* Cu2SiSe3 (space group Cc, monoclinic): GGA-PBEsol transverse sound velocity v_t of the polycrystalline aggregate 2.390 km/s, Debye temperature (elastic) 291.9 K
* BaGa2Se2Te2 (space group Cccm): HISS transverse sound velocity v_t of the polycrystalline aggregate 1.761 km/s, Debye temperature (elastic) 182.2 K
* CrPt5 (space group P4/mmm): r2SCAN meta-GGA transverse sound velocity v_t of the polycrystalline aggregate 2.079 km/s, Debye temperature (elastic) 281.8 K
* Nb2Mn3Mo (space group R-3m, rhombohedral): GGA-PBEsol transverse sound velocity v_t of the polycrystalline aggregate 2.906 km/s, Debye temperature (elastic) 404.8 K
* YCu (space group Cmcm, orthorhombic): r2SCAN meta-GGA transverse sound velocity v_t of the polycrystalline aggregate 1.621 km/s, Debye temperature (elastic) 196.3 K; vs experiment: YCu (Pnma): Debye temperature 260 K (calorimetric, calorimetry 2-80 K)
* Ta3Pd (space group Cmmm, orthorhombic), pressure: 8 GPa: r2SCAN meta-GGA transverse sound velocity v_t of the polycrystalline aggregate 2.038 km/s, Debye temperature (elastic) 268.9 K
* Cd2Si2PAs3 (space group P1), P1 order with 58% unlike pairs: PET-OMat-S (machine-learned potential) transverse sound velocity v_t of the polycrystalline aggregate 2.333 km/s, Debye temperature (elastic) 267.7 K
* Cu2ZnGaTe4 (space group Ama2): MACE-MPA-0 (machine-learned potential) transverse sound velocity v_t of the polycrystalline aggregate 1.774 km/s, Debye temperature (elastic) 194.4 K
* ZnSiPAs (space group Cc, monoclinic): GGA-PBEsol transverse sound velocity v_t of the polycrystalline aggregate 3.459 km/s, Debye temperature (elastic) 421.4 K
* Fe2Ni9Pb (space group P4/mmm): GGA-PBEsol transverse sound velocity v_t of the polycrystalline aggregate 2.879 km/s, Debye temperature (elastic) 425.1 K
* HfZr3Pb2As2 (space group P-6m2, hexagonal): PET-OMat-S (machine-learned potential) transverse sound velocity v_t of the polycrystalline aggregate 1.796 km/s, Debye temperature (elastic) 211.6 K
* Ag2CoAl3 (space group P4/mmm, tetragonal): GGA-PBEsol transverse sound velocity v_t of the polycrystalline aggregate 2.743 km/s, Debye temperature (elastic) 376.5 K
* YFeCd5 (space group P4/mmm, tetragonal), with the lattice vectors of YFeIn5: GGA-PBEsol transverse sound velocity v_t of the polycrystalline aggregate 1.748 km/s, Debye temperature (elastic) 208.8 K
* CrHfCN (space group P21/c, monoclinic): MACE-MPA-0 (machine-learned potential) transverse sound velocity v_t of the polycrystalline aggregate 3.538 km/s, Debye temperature (elastic) 539.0 K
* CsMg3CdP3 (space group Pmm2, orthorhombic): r2SCAN meta-GGA transverse sound velocity v_t of the polycrystalline aggregate 2.518 km/s, Debye temperature (elastic) 282.6 K
* La2MnCo3P4 (space group P-4m2, tetragonal), with the lattice vectors of La2MnIr3P4: GGA-PBEsol transverse sound velocity v_t of the polycrystalline aggregate 3.070 km/s, Debye temperature (elastic) 398.0 K